Calculated properties

crystal & symmetry & case & theory & remark & result & expt. \\
\hline
IrSnTe$_{4}$ & C2/m & +3% strain applied along the [001] axis & LDA & - & density of states within about 0.2 eV of the Fermi level 0.429 states/eV per atom; energy relative to the unstrained cell 6.464 meV/atom; uniaxial stress, positive in tension 2.482 GPa & - \\
GaAl$_{5}$P$_{5}$As & Cm & -2% equibiaxial strain in (001) & r2SCAN+D3(BJ) & - & volume 20.1 Å³/atom & - \\
AlPd$_{2}$ & I4/mmm & in the AlAu$_{2}$ lattice & HSE06 & without LO-TO splitting & top optical phonon 187 cm-1 & - \\
Ag2SiS3 & Cc & - & HISS & - & lowest optical phonon at the zone centre (negative if imaginary) 30.43 cm⁻¹ & - \\
scandium orthoniobate & C2/m & - & r2SCAN+D3(BJ)-ATM & - & static permittivity 20.9 & - \\
CuAlSn$_{2}$O$_{6}$ & R3 & 16 GPa & SevenNet-0 (machine-learned potential) & - & lowest optical phonon at the zone centre (negative if imaginary) 90.75 cm⁻¹ & - \\
rubidium aluminium molybdate & P-3m1 & - & HSE06 & - & calculated band gap 5.43 eV & - \\
Fe3MgSn2 & P6/mmm & - & MACE-MPA-0 (machine-learned potential) & - & volume 17.9 Å³/atom & - \\
W$_{5}$Pt & Cmmm & - & PBEsol & - & density 19.76 g/cm³; mean distance to the nearest neighbour 2.705 Å; lattice constant a 4.322 Å; lattice constant b 12.99 Å; lattice constant c 3.337 Å; mean distance from the W site to its first shell of neighbours 2.890 Å & - \\
SrYPb$_{4}$ & I-4m2 & - & optB88-vdW & doubtful: it relaxed to a cell whose proportions differ from the given one's by over 8% & energy of formation -0.20 eV/atom & - \\
ScTiRuFe & F-43m & - & PBEsol & without LO-TO splitting & top optical phonon 288 cm-1 & - \\
Li2CdSnTeSe3 & Cm & - & MACE-MPA-0 (machine-learned potential) & - & bulk modulus 26 GPa & - \\
ScNiC$_{2}$ & P4/nmm & - & PBEsol & - & volume 10.0 Å³/atom & - \\
ZnMoO4 & P21/c & - & PBEsol & doubtful: the cell may not be fully relaxed & mean electronic relative permittivity 2.423 & - \\
Mn3HgTe4 & P1 & - & HSE06 & - & calculated band gap 1.94 eV & - \\
A15 V$_{3}$Ge & - & strained +2.4% in shear between [001] and [110] & PBEsol & - & density of states within about 0.2 eV of the Fermi level 1.510 states/eV per atom; energy relative to the unstrained cell 0.517 meV/atom; shear stress 1.046 GPa & - \\
RbCd$_{2}$BO$_{3}$Br$_{2}$ & R32 & - & r2SCAN+D4 & - & lowest optical phonon at the zone centre (negative if imaginary) 19.85 cm⁻¹; mean electronic relative permittivity 2.549; long-wavelength refractive index (mean over directions) 1.597; birefringence (extraordinary less ordinary index) 0.037 & - \\
ordered LiCl$_{0.75}$Br$_{0.25}$ & Pm-3m & +2.4% biaxial strain in (001), no Poisson relaxation & WC & - & lowest optical phonon at the zone centre (negative if imaginary) 87.03 cm⁻¹ & - \\
ordered Ta$_{1.5}$Nb$_{0.5}$Rh$_{2}$In & Amm2 & +0.8% equibiaxial strain in (010) & rev-vdW-DF2 & - & density of states within about 0.2 eV of the Fermi level 0.746 states/eV per atom & - \\
zircon-type hafnium(IV) silicate & - & +1% equibiaxial strain in (110) & r2SCAN & - & lowest optical phonon at the zone centre (negative if imaginary) 147.5 cm⁻¹ & - \\
Sc$_{2}$Te$_{2}$Se & Cc & strained +3% in shear between [010] and [001] & r2SCAN & without LO-TO splitting & top optical phonon 276 cm-1 & - \\
CsB3S5 & P1 & - & AFQMC & - & cohesive energy 4.544 eV/atom & - \\
orthorhombic silicon(IV) sulfide & - & - & PBEsol+D3(BJ) & doubtful: it relaxed to a cell whose proportions differ from the given one's by over 8%; without LO-TO splitting & top optical phonon 617 cm-1 & highest zone-centre phonon 630 cm⁻¹ (bulk chain structure of edge-sharing tetrahedra, Raman) \\
RbKS & F-43m & - & RPA@r2SCAN & doubtful: it includes the strain energy of another functional's geometry & energy of formation -1.29 eV/atom & - \\